DFT results

Na2 O6 Te1 Ti1 in R3, #146 by MACE-MPA-0 (machine-learned potential) -> frequency of the lowest Γ-point optical mode (negative values denote imaginary frequencies) 138.6 cm-1
ordered In₀.₅Ga₀.₅P₀.₅Sb₀.₅ in R3m, #160 by DFT (PBEsol) -> frequency of the lowest Γ-point optical mode (negative values denote imaginary frequencies) 31.71 cm-1
ordered In₀.₈Al₀.₂As₀.₆Sb₀.₄ in Imm2, #44 by r2SCAN meta-GGA -> calculated Eg 0.18 eV
BaY₂O₄ (barium yttrium oxide) in Cmcm, #63 by HSE06 hybrid DFT -> calculated smallest direct gap 4.459 eV
Ag1 Al1 Au2 in Immm, #71 by SevenNet-0 (machine-learned potential) -> frequency of the lowest Γ-point optical mode (negative values denote imaginary frequencies) 71.76 cm-1
Au1 Ge1 Te4 in C2/m, #12 by MACE-MPA-0 (machine-learned potential) -> frequency of the lowest Γ-point optical mode (negative values denote imaginary frequencies) 36.70 cm-1
Cd1 Ni2 Sc3 in P4/mmm, #123 by DFT (PBEsol) -> theoretical density 5.881 g/cc, average nearest-neighbor distance ⟨dNN⟩ 2.757 Å, lattice constant a 3.148 Å, unit-cell parameter c 10.39 Å, ⟨d⟩ from the Cd site to its 14 NNs 3.168 Å
ordered InP₀.₈Sb₀.₂ in Cm, #8 by DFT (PBEsol) -> cell volume per atom 27.0 Å3/atom
RhPt3 in Pmmm by PET-OMAD-S (machine-learned potential) -> ΔHf -0.02 eV/atom
Co1 Cu1 Mg2 Zn2 in C2/m, #12 by HISS -> cell volume per atom 14.6 Å3/atom
BaLaS2F in P4/nmm by r2SCAN meta-GGA -> cell volume per atom 26.2 Å3/atom
As5 Ga6 In1 Sb2 in Imm2, #44, at 3 GPa by r2SCAN meta-GGA -> lattice constant a 4.083 Å, b 4.092 Å, unit-cell parameter c 40.47 Å, theoretical density 5.654 g/cc, average nearest-neighbor distance ⟨dNN⟩ 2.484 Å, distance from gallium to the closest atom in its first coordination shell 2.444 Å
Au3 Li1 Lu4 in P4/mmm, #123, on the lattice of Y4Au3Li by r2SCAN meta-GGA (remark: without LO-TO splitting) -> ω_max(Γ) 287 cm-1
Ru1 Ti2 Zn1 in P4/mmm, #123, +1% uniaxial strain along [001] by HSE06 hybrid DFT -> frequency of the lowest Γ-point optical mode (negative values denote imaginary frequencies) 156.3 cm-1
ordered Ge₀.₅Si₁.₅C₃ in Cm, #8 by rMS-RPBEl -> electronic DOS in a window of about ±0.2 eV centered on the Fermi energy 0.152 states/eV per atom
Ir3 La1 Pt2 in P6/mmm, #191 by DFT (PBEsol) (remark: without LO-TO splitting) -> ω_max(Γ) 216 cm-1
Mg₂C₃ (dimagnesium tricarbide) in C2/m, #12 by r²SCAN+SOC (remark: doubtful: it includes the strain energy of another functional's geometry) -> ΔHf 0.04 eV/atom [measured: Mg2C3 (Pnnm): formation enthalpy 79.5 kJ/mol, or 0.165 eV/atom (298 K)]
Li1 Ni1 Sc1 Si1 in F4̄3m, #216, +2.4% biaxial strain in the (001) plane by HSE06 hybrid DFT -> theoretical density 4.267 g/cc, average nearest-neighbor distance ⟨dNN⟩ 2.598 Å, distance from silicon to the closest atom in its first coordination shell 2.598 Å, maximum first-shell Si–neighbour separation r_max 2.598 Å, lattice strain Δd/d0 of the (001) planes -1.641 %
GeO₂ (germanium oxide) in Pnma, #62 by r2SCAN meta-GGA (remark: doubtful: two programs disagree under PBEsol) -> lattice constant a 4.847 Å, unit-cell parameter c 8.094 Å, average nearest-neighbor distance ⟨dNN⟩ 1.778 Å
Br3 Cl1 Cs1 O1 V1 in P1, #1 by mBEEF -> cell volume per atom 33.0 Å3/atom
Ge1 Sn1 Te1 in P4/nmm, #129 by DFT (PBEsol) -> ΔHf 0.02 eV/atom
SrO (strontium monoxide) in P6₃/mmc, #194, started as wurtzite by DFT-LDA -> cell volume per atom 19.4 Å3/atom [measured: SrO (Fm-3m): volume 17.19 Å³/atom (298 K, diffraction)]
KNa2AsO4 in I-42m by PBEsol+D3(BJ) -> cell volume per atom 14.3 Å3/atom
Bi1 O3 Sb1 in Pna2₁, #33 by r²SCAN+D3(BJ) (remark: doubtful: it includes the strain energy of another functional's geometry) -> ΔHf -1.38 eV/atom
ordered Hf₃Te₀.₅Se₁.₅ in Amm2, #38 by rVV10 -> frequency of the lowest Γ-point optical mode (negative values denote imaginary frequencies) 64.84 cm-1
Ag4 In1 Y1 in F4̄3m, #216 by optB88-vdW -> cell volume per atom 20.3 Å3/atom
Fe₂P₂O₇ (iron(II) diphosphate) in C2/m, #12 by r2SCAN meta-GGA -> lattice constant a 6.528 Å, b 8.018 Å, unit-cell parameter c 4.701 Å, theoretical density 3.930 g/cc, average nearest-neighbor distance ⟨dNN⟩ 1.620 Å, ∠(a, c) of the conventional cell 101.3 °
F6 Ni1 Pt1 in R3̄, #148, -1.5% biaxial strain in the (10-10) plane by r²SCAN+rVV10 -> magnetic moment per atom 0.25 μB per atom [measured: unstrained F6 Ni1 Pt1 (LiSbF6 type, R-3): saturation moment per atom 0.136 μB (4.2 K, magnetization vs 1/H)]
Mo2 S2 Se4 Ta1 in P3m1, #156 by rVV10 -> electronic DOS in a window of about ±0.2 eV centered on the Fermi energy 0.526 states/eV per atom, Hill shear modulus 27.75 GPa, Young's modulus (Voigt–Reuss–Hill average) 69.43 GPa, second-order elastic constant C11 139.1 GPa, second-order elastic constant C12 15.73 GPa, second-order elastic constant C13 25.00 GPa
Pt1 Y2 Zn1 in P4/mmm, #123 by DFT (PBEsol) -> bulk modulus 88 GPa
Ga2 Mg1 Nb1 in P4/mmm, #123, on the lattice of MgZrGa2 by r2SCAN meta-GGA (remark: without LO-TO splitting) -> ω_max(Γ) 281 cm-1
At8 Be3 Zn1 in C2, #5 by r²SCAN+D3(BJ) -> calculated Eg 2.96 eV